Computed values

Calculations on Lu2Ti2O7 (C2/m) with r²SCAN yield a total (electronic + ionic) dielectric constant of 14.
Calculations on Fe4Bi2O9 (Pbam) with PBEsol+U yield a total (electronic + ionic) dielectric constant of 20. In the lab, it shows a static permittivity of 10 (ceramic, combustion-synthesised).
With r²SCAN+U and HSE06, we obtain for MnAs2F12 (I-42d) a total (electronic + ionic) dielectric constant of 4.
Calculations on CrGeSbO6 (P4_2nm) with r²SCAN+U and HSE06 yield a total (electronic + ionic) dielectric constant of 11.
With r²SCAN+U and HSE06, we obtain for CrZnMg14O16 (Pmmm) a total (electronic + ionic) dielectric constant of 11.
With r²SCAN and HSE06, we obtain for VSrHO2 (P4/mmm) a total (electronic + ionic) dielectric constant of 21.
With r²SCAN+U and HSE06, we obtain for perovskite KCoF3 (Pm-3m) a total (electronic + ionic) dielectric constant of 7. As measured, it has a static permittivity of 7.04 (capacitance at 100 kHz).
Calculations on ZrK2Si3O9 (P6_3/m) with r²SCAN yield a total (electronic + ionic) dielectric constant of 9.
Calculations on Ca3P3N7 (P2/c) with r²SCAN yield a total (electronic + ionic) dielectric constant of 17.
Calculations on rock-salt KF with r²SCAN yield a total (electronic + ionic) dielectric constant of 5. In experiments on KF (Fm-3m), the static permittivity is 5.5 (NaCl type, infrared reflectivity oscillator fit).
Calculations on chalcopyrite CuBSe2 with r²SCAN yield a total (electronic + ionic) dielectric constant of 10.
With r²SCAN and HSE06, we obtain for Nd3MnGaS7 (P63) a total (electronic + ionic) dielectric constant of 17.
With r²SCAN+U and HSE06, we obtain for NaMnAsO4 (Pnma) a total (electronic + ionic) dielectric constant of 7.
With r²SCAN+U and HSE06, we obtain for MnAl2Sb2P6O24 (R-3) a total (electronic + ionic) dielectric constant of 7.
Calculations on BaNbP2O8 (C2/m) with r²SCAN and HSE06 yield a total (electronic + ionic) dielectric constant of 11.
Calculations on RhFe2Ba3O9 (P-3m1) with r²SCAN+U and HSE06 yield a total (electronic + ionic) dielectric constant of 50.